First-principles data

Ge2SbAlTe5 [P3m1], P3m1 order with 40% unlike pairs; rev-vdW-DF2; calculated band-gap energy 0.00 eV
Co2Ir [Immm], +4.5% biaxial strain in the (010) plane, other dimensions held; GGA-PBE; calculated band-gap energy 0.00 eV
InScN2 [Pmm2], +1.5% biaxial strain in the (001) plane; GGA-PBEsol; calculated band-gap energy 1.36 eV
SnHfSrBaO6 [P4/nmm]; PBE0@PBE; calculated band-gap energy 4.95 eV
AlBiO3 [R3m], -3% biaxial strain in the (0001) plane; vdW-DF; calculated band-gap energy 2.67 eV
TiZr2HfO8 [Cmm2], -4.5% biaxial strain in the (001) plane; GW (G₀W₀@PBEsol); calculated band-gap energy 4.58 eV
TiZr2HfS8 [Amm2]; HSEsol; calculated band-gap energy 1.66 eV
PtSSe [P-6m2], on the lattice of MoSSe; PBE+D3(BJ); calculated band-gap energy 0.00 eV
NbBiLi2O6 [R-3], at 6 GPa; HSE06@PBE; calculated band-gap energy 3.03 eV
Janus SnSSe [P3m1], at 1 GPa; GW (G₀W₀@LDA); calculated band-gap energy 1.10 eV; vs experiment: SnSSe (alloy, P-3m1): band gap = 1.59 eV (nanostructure, diffuse reflectance)
tetragonal GeO2, +2.25% shear strain between [110] and [001]; r²SCAN; calculated band-gap energy 2.30 eV; vs experiment: unstrained GeO2 (rutile, P42/mnm): band gap = 4.68 eV
ZrSc2As2S2 [Pmmm], -3% biaxial strain in the (010) plane; rSCAN; calculated band-gap energy 0.00 eV